When α-Ga₄GeO₈ [#12] (external pressure of 12 GPa) is calculated with PET-MAD-S 1.6 (machine-learned potential), the volume is 10.0 Å³ per atom. When Ga4GeO8 (C2/m) at ambient pressure is measured, the volume is 10.84 Å³/atom (diffraction). When MoCrAl [#107] is calculated with optB88-vdW, the volume is 14.1 Å³ per atom. When In₃Ag₅O₄ [#6] is calculated with PBEsol, the mean distance from the Ag site to its first shell of neighbours is 2.291 Å. We ran HSE06 on a sheet of MoTe2 (+0.5% biaxial strain in its plane) and found that its ionization potential is 5.25 eV. When anatase-type SnO₂ is calculated with PBEsol, the hole mass (harmonic mean over directions) is 3.342 m_e. When wurtzite ZnS [P63mc] (-1.2% biaxial strain in the (11-20) plane) is calculated with PBE, the volume is 19.9 Å³ per atom. When unstrained ZnS (P63mc) is measured, the volume is 19.81 Å³/atom (diffraction). When BeSrF₄ [#59] is calculated with LAK (remark: doubtful), the hole mass (harmonic mean over directions) is 4.464 m_e. When GeSi₉ [#119] is calculated with PBE0, the theoretical smallest direct gap is 1.734 eV. We ran PBE+U on NaVSeO₄ [#164] and found that its lattice constant a is 5.943 Å and its lattice constant c is 6.319 Å. When SnGe [Fmmm] is calculated with PBEsol, the volume is 22.7 Å³ per atom. We ran HSE06 on InScAlAs₃ [#44] and found that its theoretical band gap is 1.73 eV. When Mg₄SeTe₃ [#115] is calculated with PBEsol, the lattice constant a is 4.482 Å, the lattice constant c is 12.52 Å, the density is 3.692 g/cm³, the mean distance to the nearest neighbour is 2.714 Å, the shortest distance from Se to its first shell of neighbours is 2.613 Å and the longest distance from Se to its first shell of neighbours is 2.613 Å. We ran PBE on willemite-II Si3N4 [I-43d] (+2.4% uniaxial strain along [111], other dimensions held) and found that its theoretical band gap is 3.85 eV. In the lab, unstrained Si3N4 (amorphous) shows a band gap of 5.0 eV (approximate value). When Sc₃GaO₆ [#146] (external pressure of 20 GPa) is calculated with PBEsol, the mean electron effective mass is 0.89 electron masses. When Au₃La [#225] is calculated with WC, the formation energy is -0.64 eV per atom. We ran PET-OMAD-S (machine-learned potential) on Sc₇YN₈ [#65] and found that its formation energy is -2.05 eV per atom. When Ta₄N [#221] is calculated with r²SCAN, the density of states within about 0.2 eV of the Fermi level is 0.604 states/eV per atom. We ran MACE-MPA-0 (machine-learned potential) on ZrSnO4 [Cmmm] (-1% biaxial strain in the (010) plane) (remark: without LO-TO splitting) and found that its highest zone-center phonon frequency is 728 cm⁻¹. We ran CHGNet 0.3.0 (machine-learned potential) on MnS [R-3m] (-1.5% biaxial strain in the (10-10) plane) and found that its volume is 16.6 Å³ per atom. In the lab, unstrained MnS (F-43m) shows a volume of 21.95 Å³/atom (diffraction). We ran PET-OMat-S+D3(BJ) (machine-learned potential) on LiBS₂ [#122] and found that its shear modulus (Hill average) is 37.17 GPa, its Young's modulus (Hill average) is 95.62 GPa, its elastic constant C11 is 141.7 GPa, its elastic constant C12 is 36.45 GPa, its elastic constant C13 is 60.05 GPa and its elastic constant C33 is 84.96 GPa. We ran LDA on SnSi₇ [#38] and found that its volume is 21.0 Å³ per atom. When MnZnOTe [P3m1] (-2% biaxial strain in the (0001) plane) is calculated with PBE, the lattice constant a is 3.833 Å, the lattice constant c is 6.357 Å, the density is 5.418 g/cm³, the mean distance to the nearest neighbour is 2.183 Å, the shortest distance from Te to its first shell of neighbours is 2.564 Å and the longest distance from Te to its first shell of neighbours is 2.799 Å. We ran PBEsol on Ge₃Si₃N₈ [#6] ((010)-plane biaxial strain: +1.6%) and found that its energy relative to the unstrained cell is 8.295 meV/atom and its mean in-plane stress, positive in tension is 7.358 GPa. We ran PET-MAD-S 1.6 (machine-learned potential) on CuAsN2 [I-42d] and found that its formation energy is 0.37 eV per atom.